First-principles data

At the SevenNet-0 (machine-learned potential) level, ordered GeAs0.75P0.25 (I4mm) shows a highest zone-centre vibration of the computed cell of 308.2 cm⁻¹ and an energy of mixing from GeP and GeAs in the I4mm structure of 0.917 meV/atom.

According to MACE-MPA-0 (machine-learned potential), Co1 Ir2 Ni1 (C2/m) (-0.75% uniaxial strain along [100]) has an energy relative to the unstrained cell of 0.946 meV/atom and a uniaxial stress, positive in tension of -3.134 GPa.

According to vdW-DF-cx, In6 S2 Se2 Te5 (C2/m) (on the lattice of Sb6S2Se2Te5) has a density of states within about 0.4 eV of the Fermi level of 0.304 states/eV per atom.

At the r2SCAN50 level, I4 In1 Li2 Tl1 (P2/m) shows a calculated smallest direct gap of 5.253 eV.

According to GGA-PBEsol, Cd3 Hg1 S2 Se2 (R3m) has a shear modulus (Hill average) of 15.87 GPa, a Young's modulus (Hill average) of 43.51 GPa, an elastic constant C11 of 82.17 GPa, an elastic constant C12 of 44.86 GPa, an elastic constant C13 of 40.26 GPa and an elastic constant C33 of 88.17 GPa.

At the MACE-MPA-0 (machine-learned potential) level, Ga2 In1 Si3 Sr6 (C2) shows a transverse speed of sound in a polycrystal of 2.396 km/s and an elastic Debye temperature of 253.4 K.

At the GGA-PBEsol level, Cd2 Mg1 O4 Zn1 (Cm) shows a volume of 13.8 Å³ per atom.

At the GGA-PBEsol level, Cl6 Ge1 K2 (I4/m) shows a mean electron effective mass of 0.55 electron masses.

At the r²SCAN level, WRu2 (P63/mmc) shows a density of states within about 0.2 eV of the Fermi level of 0.886 states/eV per atom, a Drude plasma energy (mean over directions) of 6.686 eV, a Drude plasma energy (in the basal plane) of 6.906 eV, a Drude plasma energy (along c) of 6.221 eV, a resistivity times mean free path, ρλ (mean over directions) of 6.082 10⁻¹⁶ Ω m² and a resistivity times mean free path, ρλ (in the basal plane) of 5.779 10⁻¹⁶ Ω m².

According to r²SCAN, Ga1 Mg3 N3 (P4/mmm) has a density of 3.683 g/cm³, a mean distance to the nearest neighbour of 1.951 Å, a lattice constant a of 3.111 Å, a lattice constant c of 8.601 Å and a mean distance from the Ga site to its 2 nearest neighbours of 1.777 Å.

According to B3PW91, Al2 Ga1 N4 Sc1 (Cmmm) (+1% biaxial strain in the (100) plane) has a calculated smallest direct gap of 3.911 eV.

According to vdW-DF-cx, MgHgTe2 (P-4m2) (+1% biaxial strain in the (001) plane) has a volume of 34.6 Å³ per atom.

According to HSE, As1 Ca1 N4 P1 (Cc) has a calculated smallest direct gap of 4.810 eV.

According to r²SCAN, Cu3 Ir1 Mg2 (R-3m) has a resistivity at 300 K of 13.9 μΩ cm.

According to PET-OMat-S (machine-learned potential), Ni2 Pd1 Ti2 (C2/m) has a formation energy of -0.42 eV per atom.

According to GGA-PBEsol, Ag1 Au1 In2 Zr8 (C2/m) has a bulk modulus of 105 GPa.

According to DSH, Rb2 Sb1 Te4 Y1 (P2/m) has a calculated smallest direct gap of 2.011 eV.

At the rVV10 level, O4 Sn3 (P2_1/c) (-1% uniaxial strain along [001]) (remark: without LO-TO splitting) shows a highest zone-center phonon frequency of 658 cm⁻¹. Experiment gives O4 Sn3 (monoclinic, P21/c) a highest zone-centre phonon of 700 cm⁻¹ (film, 295 K, Raman).

At the HSE level, Ga3Al2As4Sb (R3m) shows a calculated band gap of 0.64 eV.

According to PBEsol+DMFT, baddeleyite-type TiO2 has a calculated band gap of 3.67 eV. In experiments on TiO2 (tetragonal), the band gap is 3.05 eV.

According to HISS, pyrite-type SnO2 has a volume of 10.7 Å³ per atom. Experimentally, SnO2 (P42/mnm) has a volume of 11.92 Å³/atom (diffraction).

According to PBEsol+D3(BJ), Ag1 Cu2 (P6_3/mmc) has a volume of 12.7 Å³ per atom.

According to HSE, Ca1 Si3 Zn1 (I4mm) (remark: without LO-TO splitting) has a highest zone-center phonon frequency of 385 cm⁻¹.

According to HSE, Ba1 Co1 Cu1 Ir1 (Cm) has a net magnetic moment of 0.61 μB per atom.

According to rMS-RPBEl, Ti4NbVSi4 (P4/m) has a calculated band gap of 0.00 eV.

According to Stillinger-Weber (force field), Cd1 S1 Se2 Te1 Zn3 (Cm) has a volume of 24.7 Å³ per atom.

At the HSE level, Ca1 Hf2 N4 Sr1 (P4mm) (-0.8% biaxial strain in the (001) plane) shows a calculated band gap of 2.74 eV.

At the PET-OMAD-S (machine-learned potential) level, CaMgS2 (P4/mmm) shows a bulk modulus of 67 GPa.

At the r²SCAN level, Ag2 Cs1 Rb1 Te2 (P-3m1) shows a hole mass (harmonic mean over directions) of 0.186 m_e.

According to HSE, C1 Cd1 N2 (I-42d) has a calculated smallest direct gap of 4.180 eV.

According to PET-MAD-S 1.6 (machine-learned potential), As1 Ba4 Bi1 Sb2 Zn2 (Pm) has a formation energy of -1.01 eV per atom.

According to DFT-LDA, Cu3 Si1 Zr2 (R-3m) (on the lattice of Zr2Rh3Si) (remark: doubtful: a missing or small moment may come from starting with too little spin, or none) has a density of states within about 0.2 eV of the Fermi level of 1.414 states/eV per atom and a largest spin moment on one atom of 0.000 μB.